DFT results

Compound  Space group  Case  Method  Result  experiment
Li2SrSiS4  I-42m  -  DFT (r2SCAN)  electron effective mass 0.45 m_e  -
bismuth selenide bromide (BiSeBr)  R3m  -  DD-r²SCANH  calculated smallest direct gap 2.069 eV  BiSeBr (Pnma): smallest direct gap 1.54 eV (film, room-temperature photoluminescence peak)
TaCaO3  Imma  -  DFT (PBEsol)  density of states within about 0.4 eV of the Fermi level 0.325 states/eV per atom  -
HgMgTe2  P3m1  under an applied pressure of 1 GPa  DFT (r2SCAN)  lowest optical phonon at the zone centre (negative if imaginary) 25.49 cm⁻¹; mean lattice thermal conductivity at 300 K 1.899 W/(m K); lattice thermal conductivity across the c axis at 300 K 2.173 W/(m K); lattice thermal conductivity along the c axis at 300 K 1.352 W/(m K); mean lattice thermal conductivity at 300 K with a single isotope of each element 1.913 W/(m K)  -
Sc2Co  I4/mcm  -  DFT (r2SCAN)  density of states within about 0.2 eV of the Fermi level 1.107 states/eV per atom  -
Ti3Zr3C4  C2  lattice fixed to that of Zr3Mo3C4  DFT (PBEsol)  density of states within about 0.2 eV of the Fermi level 0.603 states/eV per atom  -
Sr6As3ICl2  C2/m  -  DFT (PBEsol)  volume 31.8 Å³/atom  -
Al3LiTi2  Cmmm  -  TPSS  density of states within about 0.2 eV of the Fermi level 0.502 states/eV per atom  -